Calculated properties

| Formula | Symmetry | Case | Method | Remark | Result | lab value |
|---|---|---|---|---|---|---|
| tetragonal HfNi2Si2 | I4/mmm | (001) plane strained biaxially by +1.2% | PBE | - | cell parameter a 3.798 Å; length of lattice vector c 9.565 Å; ρ 8.475 g/cc; mean NN distance 2.398 Å; smallest first-neighbour distance of silicon 2.267 Å; d_max from Si to its first coordination shell 2.305 Å | - |
| cubic lutetium monoselenide | F-43m | - | BLYP | doubtful: it includes the strain energy of another functional's geometry | formation energy per atom -1.26 eV per atom | - |
| monoclinic SnWO5 | Pm | - | r2SCAN | doubtful | directional harmonic mean hole mass ⟨1/m_h*⟩⁻¹ 2.148 m_e | - |
| cubic zirconium monocarbide | - | - | AM05 | - | C44 156.6 GPa; isotropic Poisson ratio (VRH) 0.206; longitudinal wave velocity of the polycrystalline aggregate 8.331 km s⁻¹; transverse elastic wave velocity in the polycrystal 5.069 km s⁻¹; Debye temperature (elastic) 714.1 K | C44 = 159.3 GPa (cubic, single crystal, 298 K), Poisson's ratio = 0.2 (face-centred cubic), longitudinal speed of sound = 8.24 km/s (298 K), Debye temperature = 649 K (NaCl type, calorimetric) |
| tetragonal ordered AlAs0.5Sb0.5 | P-4m2 | - | TPSS | - | atomic volume 26.4 Å^3/atom | - |
| cubic LiPdGa2 | Fm-3m | - | PBEsol | - | atomic volume 14.2 Å^3/atom | volume = 13.87 Å³/atom (diffraction) |
| hexagonal In2GaAlS6 | P-6m2 | - | PBE | without LO-TO splitting | highest phonon wavenumber at q = 0 (without LO–TO splitting) 418 cm^-1 | - |
| rhombohedral ScInGa2O6 | R3 | P = 6 GPa | PBEsol | - | volumetric change -3.115 % | - |
| hexagonal CaAgIn10 | P6/mmm | - | PBEsol | - | calculated electronic band gap 0.00 eV | - |
| pyrite-type ruthenium disulphide | Pa-3 | - | LDA | - | bulk modulus B_0 204 GPa | - |
| Sb2AlP2As | P3m1 | - | PET-MAD-S 1.6 (machine-learned potential) | - | atomic volume 30.3 Å^3/atom | - |
| rhombohedral MgAl | R-3m | uniaxial strain ε = -2% along [1-100] | MEAM (force field) | - | lowest optical phonon frequency at Γ (imaginary shown as negative) 157.7 cm^-1 | - |
| tetragonal TiHfCN | P4/mmm | - | WC | - | mean density of states in a window of roughly ±0.2 eV centred on E_F 0.293 states/eV per atom; mean magnitude of the group velocity on the Fermi surface 6.705 10⁵ m/s | - |
| orthorhombic CoSBr | Pmmn | - | vdW-DF | - | formation energy per atom -0.60 eV per atom | - |
| orthorhombic ordered Ta0.5Nb0.5P | Imm2 | uniaxial strain ε = -1% along [100] | PBEsol | - | atomic volume 15.5 Å^3/atom | - |
| tetragonal SnGe2S3 | P4/mmm | - | r2SCAN | - | cell parameter a 3.922 Å; length of lattice vector c 16.69 Å; ρ 4.661 g/cc; mean NN distance 2.690 Å | - |